First-principles data

In3PAs2 (space group P63mc)
functional: HSEsol
calculated Eg: 0.6 eV
measured: In3PAs2 (alloy, F-43m): band gap 0.7 eV (0 K, transmission edge and photoluminescence)

SnMg3SrN4 (space group Cm)
functional: HSE06
calculated Eg: 2.1 eV

ThSi2-type YSi2
functional: LDA
calculated Eg: 0.0 eV
measured: YSi2 (phase not stated): band gap 0 eV (metallic, no gap)

BiSnCuTe (space group R3m)
functional: MS-PBEl
volume: 31 Å^3/atom